First-principles data

As measured, C2H5NO2 (P31) at ambient pressure has an optical gap of 4.86 eV (UV-vis transmission). At the revM06 level, C2H5NO2 (space group P3_1) (at 4 GPa) shows a calculated band gap of 8.95 eV.

According to HSE12s, Ti4NbW3Cu4 (space group P-1) (at 2.5 GPa) has a calculated band gap of 0.00 eV.